r2SCAN run on KRhO2 (space group Fd-3m) finished: volume = 12.4 Å³/atom
revM06 run on trigonal magnesium phosphide (space group P-3m1, trigonal) finished: calculated band gap Eg = 3.15 eV [measured: Mg3P2 (Ia-3): band gap 1.6 eV (approximate value)]
r2SCAN run on Hf2ZnGa5 (space group Cmmm) finished: electronic density of states near the Fermi level (within about 0.4 eV) = 0.397 states/eV per atom, highest phonon frequency at q = 0 for the cell used in the calculation = 227.3 cm-1
HSE12 run on Nb2PbC (space group P63/mmc) (remark: without LO-TO splitting) finished: maximum zone-center phonon frequency (no LO-TO splitting) = 655 cm-1
LDA run on cubic AgIn2AlF6 (space group Fm-3m, cubic) (remark: doubtful) finished: directional harmonic mean hole mass ⟨1/mh*⟩⁻¹ = 5.001 m₀
SG4 run on InGaAs2 (space group Cm), +1.5% biaxial strain in the (001) plane (remark: doubtful: the gap is so narrow that the bands may be crossed or inverted) finished: calculated Eg (direct) = 0.017 eV [measured: Ga0.5In0.5As (alloy, F-43m): band gap 0.72 eV (polycrystal, 300 K, direct, n = 5e16 to 2.5e18 cm-3, photoconductivity)]
PET-MAD-S 1.6 (machine-learned potential) run on In2GaPAs2 (space group I-4m2) finished: elastic constant C44 = 41.71 GPa, Poisson's ratio (Voigt–Reuss–Hill average) = 0.280, hardness (Vickers, empirical estimate) = 4.697 GPa, polycrystalline P-wave velocity = 4.431 km s⁻¹, vt (polycrystal) = 2.449 km s⁻¹, Debye characteristic temperature from elastic data = 275.6 K
r2SCAN-L run on trigonal YPd2AlGa2 (space group P-3m1, trigonal) finished: electronic density of states near the Fermi level (within about 0.2 eV) = 0.479 states/eV per atom
LDA run on tetragonal titanium digermanide (space group I4/mmm, tetragonal), at the lattice parameters of WGe2 finished: electronic density of states near the Fermi level (within about 0.2 eV) = 0.862 states/eV per atom, mean magnitude of the group velocity on the Fermi surface = 4.319 10⁵ m/s
PBEsol run on rhombohedral Sn3Te2Se (space group R32, rhombohedral) finished: formation energy from the elements = -0.21 eV/atom
LDA run on hexagonal nitrogen (space group P63/mmc, hexagonal), uniaxial [11-20] strain of +4.5% (remark: without LO-TO splitting) finished: maximum zone-center phonon frequency (no LO-TO splitting) = 2290 cm-1 [measured: unstrained N2 (Pa-3): highest zone-centre phonon 2328 cm⁻¹ (Raman)]
PBEsol run on Zr3HfN4 (space group Pmm2) finished: electronic density of states near the Fermi level (within about 0.2 eV) = 0.260 states/eV per atom, VRH shear modulus G = 161.2 GPa, Young's modulus E in the Hill approximation = 402.9 GPa, Poisson's ratio (Voigt–Reuss–Hill average) = 0.250, polycrystalline P-wave velocity = 7.318 km s⁻¹, vt (polycrystal) = 4.227 km s⁻¹
r2SCAN run on Mg2CdC3N6 (space group C2/m) finished: bulk modulus B0 = 104 GPa
r2SCAN run on monoclinic ordered Ba0.5Sr0.5Mg2As2 (space group C2/m, monoclinic) finished: mean Ba–neighbor distance (6 nearest neighbors) = 3.298 Å, mean Sr–neighbor distance (6 nearest neighbors) = 3.267 Å
rMS-RPBEl run on tetragonal VAgSi2 (space group P4/mmm, tetragonal) finished: formation energy from the elements = 0.10 eV/atom
MVS run on rhombohedral CsIrTe2 (space group R-3m, rhombohedral), uniaxial [0001] strain of +2.25% finished: calculated Eg (direct) = 1.753 eV